DFT results

1. Al2Ga2P2AsSb (space group Pmm2, #25): HISS shear modulus (Hill average) 50.13 GPa, Young's modulus (Hill average) 124.7 GPa, highest zone-centre vibration of the computed cell 427.4 cm⁻¹, energy of mixing from Ga4P2AsSb and Al4P2AsSb in the Pmm2 structure 3.480 meV/atom, Poisson's ratio (Hill average) 0.243, Vickers hardness (empirical estimate) 7.569 GPa
2. α-quartz SiO2 (space group P3221, #154): DFT-r2SCAN shear modulus (Hill average) 44.36 GPa, Young's modulus (Hill average) 95.94 GPa, elastic constant C11 86.04 GPa, elastic constant C12 7.77 GPa, elastic constant C13 12.89 GPa, elastic constant C33 107.3 GPa; vs measured: shear modulus = 44.3 GPa (295 K, Voigt-Reuss-Hill average of measured elastic constants), Young's modulus = 76 GPa (quartz, single crystal, whisker, tensile along whisker axis), C11 = 87 GPa (quartz, single crystal, 298 K, adiabatic), C12 = 7 GPa (α quartz, single crystal, constant electric field), C13 = 12.4 GPa (α-quartz, single crystal, approximately constant field), C33 = 107.2 GPa (α-quartz, 298 K, constant electric field)
3. indium bismuth antimonide In4BiSb3 (space group P-43m, #215): DFT-r2SCAN shear modulus (Hill average) 20.86 GPa, Young's modulus (Hill average) 53.62 GPa, highest zone-centre vibration of the computed cell 170.0 cm⁻¹, energy of mixing from InSb and InBi in the F-43m structure 3.831 meV/atom, Poisson's ratio (Hill average) 0.285, longitudinal speed of sound in a polycrystal 3.414 km/s
4. TiCu3 intermetallic (space group P63/mmc, #194): MACE-MPA-0 (machine-learned potential) shear modulus (Hill average) 40.58 GPa, Young's modulus (Hill average) 110.2 GPa, elastic constant C11 171.3 GPa, elastic constant C12 113.5 GPa, elastic constant C13 88.27 GPa, elastic constant C33 241.7 GPa
5. copper indium aluminum selenide CuIn4AlSe8 (space group P-42m, #111): PET-OMat-S (machine-learned potential) shear modulus (Hill average) 15.91 GPa, Young's modulus (Hill average) 40.17 GPa, elastic constant C11 42.06 GPa, elastic constant C12 21.62 GPa, elastic constant C13 22.07 GPa, elastic constant C33 38.46 GPa
6. tin lead sulfide SnPbS4 (space group P21/c, #14): DFT-PBEsol shear modulus (Hill average) 6.65 GPa, Young's modulus (Hill average) 18.92 GPa, highest zone-centre vibration of the computed cell 469.1 cm⁻¹, Poisson's ratio (Hill average) 0.422, longitudinal speed of sound in a polycrystal 3.186 km/s, transverse speed of sound in a polycrystal 1.170 km/s
7. Rb4AuBr2Cl (space group P2/m, #10): PET-OMAD-S (machine-learned potential) shear modulus (Hill average) 6.97 GPa, Young's modulus (Hill average) 17.90 GPa, Poisson's ratio (Hill average) 0.284, longitudinal speed of sound in a polycrystal 2.433 km/s, transverse speed of sound in a polycrystal 1.336 km/s, elastic Debye temperature 130.7 K
8. Hf4NiZn intermetallic (space group Cmmm, #65): MACE-MPA-0 (machine-learned potential) shear modulus (Hill average) 48.86 GPa, Young's modulus (Hill average) 127.9 GPa, Poisson's ratio (Hill average) 0.309, longitudinal speed of sound in a polycrystal 3.799 km/s, transverse speed of sound in a polycrystal 1.997 km/s, elastic Debye temperature 249.5 K
9. calcium magnesium indium nitride CaMg2In2N4 (space group Cm, #8): PET-MAD-S 1.6 (machine-learned potential) shear modulus (Hill average) 49.66 GPa, Young's modulus (Hill average) 128.1 GPa, Poisson's ratio (Hill average) 0.290, longitudinal speed of sound in a polycrystal 5.927 km/s, transverse speed of sound in a polycrystal 3.223 km/s, elastic Debye temperature 439.5 K
10. SrMg2Pd intermetallic (space group R3m, #160): SevenNet-l3i5 (machine-learned potential) shear modulus (Hill average) 14.62 GPa, Young's modulus (Hill average) 38.28 GPa, elastic constant C11 59.64 GPa, elastic constant C12 27.85 GPa, elastic constant C13 20.81 GPa, elastic constant C33 46.63 GPa
11. half-Heusler LuPtBi: PET-OMAD-S (machine-learned potential) shear modulus (Hill average) 44.18 GPa, Young's modulus (Hill average) 115.6 GPa, elastic constant C11 160.9 GPa, elastic constant C12 70.27 GPa, elastic constant C44 43.44 GPa, Poisson's ratio (Hill average) 0.308
12. HfZrIr4Ga2 (space group Cmmm): SevenNet-l3i5 (machine-learned potential) shear modulus (Hill average) 57.03 GPa, Young's modulus (Hill average) 156.7 GPa, highest zone-centre vibration of the computed cell 239.4 cm⁻¹, energy of mixing from HfIr2Ga and ZrIr2Ga in the I4/mmm structure -1.774 meV/atom, Poisson's ratio (Hill average) 0.373, longitudinal speed of sound in a polycrystal 4.284 km/s
13. CaCN2 (space group R-3m, #166): PET-OMAD-S (machine-learned potential) shear modulus (Hill average) 15.74 GPa, Young's modulus (Hill average) 43.97 GPa, highest zone-centre vibration of the computed cell 2043 cm⁻¹, Poisson's ratio (Hill average) 0.397
14. lanthanum platinum nitride LaPtN (space group P42/mmc, #131): MACE-MPA-0 (machine-learned potential) shear modulus (Hill average) 35.54 GPa, Young's modulus (Hill average) 95.86 GPa, elastic constant C11 183.0 GPa, elastic constant C12 100.5 GPa, elastic constant C13 64.52 GPa, elastic constant C33 143.2 GPa
15. MgCdSi2S6 (space group R3, #146): MACE-MPA-0 (machine-learned potential) shear modulus (Hill average) 26.49 GPa, Young's modulus (Hill average) 70.69 GPa, highest zone-centre vibration of the computed cell 402.3 cm⁻¹, energy of mixing from MgSiS3 and CdSiS3 in the R-3 structure 4.359 meV/atom, Poisson's ratio (Hill average) 0.334, longitudinal speed of sound in a polycrystal 5.584 km/s
16. InAl4P4Sb (space group R3m, #160): PET-MAD-S 1.6+D3(BJ) (machine-learned potential) shear modulus (Hill average) 36.64 GPa, Young's modulus (Hill average) 93.80 GPa, elastic constant C11 123.3 GPa, elastic constant C12 46.71 GPa, elastic constant C13 38.93 GPa, elastic constant C33 143.9 GPa